Calculated properties

alpha-cesium lead iodide | PBEsol | ΔHf: -1.16 eV atom⁻¹; vs measured: CsPbI3 (Pnma): formation enthalpy = -538.9 kJ/mol (solution calorimetry in DMSO)
RuGe in P63/mmc, started as NiAs type | r2SCAN | ΔHf: -0.16 eV atom⁻¹
Rb3AgO2 in No. 167 | SevenNet-0 (machine-learned potential) | ΔHf: -0.91 eV atom⁻¹
NiCo3Si4 in R3 | PBEsol (remark: doubtful: it includes the strain energy of another functional's geometry) | ΔHf: -0.67 eV atom⁻¹
HfVN2F2 in No. 6 | PBEsol | ΔHf: -1.99 eV atom⁻¹
In2GaAlAs4 in No. 6 | PBE | ΔHf: -0.31 eV atom⁻¹
FeSe in Fm-3m | PET-OMat-S (machine-learned potential) (remark: not the ground state; doubtful: it includes the strain energy of another functional's geometry) | ΔHf: 0.08 eV atom⁻¹; vs measured: FeSe (P4/nmm): formation enthalpy = -75.3 kJ/mol, or -0.39 eV/atom (298 K)
Pt3Ni3Ge2Si in No. 6 | PBEsol | ΔHf: -0.46 eV atom⁻¹
Zn5S2Se3 in No. 119 | PBE | ΔHf: -0.74 eV atom⁻¹
Mn3CoCu2Al6 in No. 123 | SevenNet-0 (machine-learned potential) | ΔHf: -0.33 eV atom⁻¹
ThIn4C4 in I4/m | PET-OMat-S (machine-learned potential) | ΔHf: 0.73 eV atom⁻¹
HfVO4 in No. 109 | PBEsol (remark: doubtful: it includes the strain energy of another functional's geometry) | ΔHf: -2.99 eV atom⁻¹
K5AgS3 in P-62m | r2SCAN+rVV10 | ΔHf: -1.01 eV atom⁻¹
Cs4SnWCl12 in No. 123 | r2SCAN (remark: doubtful: it includes the strain energy of another functional's geometry) | ΔHf: -1.68 eV atom⁻¹
WTaSe2Te2 in No. 156 | PBEsol (remark: doubtful: it includes the strain energy of another functional's geometry) | ΔHf: -0.41 eV atom⁻¹
Zn7HgS8 in No. 156 | MACE-MPA-0 (machine-learned potential) | ΔHf: -0.72 eV atom⁻¹